Calculated properties

Compound & Space group & System & measured & Theory & Remark & Result \\
\hline
Sc3CoZn2 & P4/mmm & - & - & r2SCAN meta-GGA & - & volume per atom 18 Å³ per atom \\
Mn3Al5 & Cmmm & under biaxial strain of -1.5% in the (001) plane & - & DFT (PBEsol) & - & calculated band gap Eg 0.0 eV \\
SrNbNO2 & Ima2 & at 15 GPa & SrNbNO2 (alloy, I4/mcm) at ambient pressure: band gap 1.9 eV (optical absorption edge) & r2SCAN meta-GGA & doubtful: two programs disagree under PBEsol & calculated band gap Eg 1.4 eV \\
KAgMnCl6 & P312 & - & - & r2SCAN+rVV10 & - & magnetic moment 0.3 Bohr magnetons per atom \\
Ge6Si3C & R3m & under biaxial strain of +2.4% in the (0001) plane & - & r2SCAN meta-GGA & - & N(E) within ~0.2 eV of EF 0.060 states/eV per atom; strain-induced change in total energy 13.69 meV atom⁻¹; mean in-plane stress σ∥ (positive = tensile) 4.486 GPa \\
PbCd3S2Se2 & R3m & - & - & TASK & doubtful & conduction-band effective mass 0.83 m_0 \\
V2Co4PtGeSi4 & I4mm & - & - & MACE-MPA-0 (machine-learned potential) & - & minimum optical phonon frequency ω_min at the Γ point (imaginary modes negative) 77.93 cm^-1 \\
Mn4CoAl5 & P4/mmm & under biaxial strain of +0.5% in the (001) plane & - & DFT (PBEsol) & - & magnetic moment 0.9 Bohr magnetons per atom \\
PdNi3Au3In3 & P3m1 & -2.4% biaxial strain in the (0001) plane & - & PET-OMat-S (machine-learned potential) & - & volume per atom 17 Å³ per atom \\
CdMgTiSe4 & I-4 & - & - & MACE-MPA-0 (machine-learned potential) & - & volume per atom 29 Å³ per atom \\
NiAg2CuIn2 & P3m1 & - & - & SOGGA & - & formation energy 0.0 eV per atom \\
NbOBrI2 & C2/m & - & - & MACE-MPA-0+D3(BJ) (machine-learned potential) & - & formation energy -1.4 eV per atom \\
Li2CdSTe & P3m1 & under biaxial strain of +3% in the (0001) plane & - & WC & - & volume per atom 23 Å³ per atom \\
Pt2AgCu4 & R3m & - & - & DFT (PBEsol) & - & formation energy 0.0 eV per atom \\
ZrNi2In5 & I4/mmm & +1% biaxial strain in the (001) plane & - & r2SCAN meta-GGA & - & strain along the (001) plane normal -0.931 % \\
Rh8Ge & I4/mmm & - & - & PET-MAD-S 1.6 (machine-learned potential) & - & B0 228 GPa \\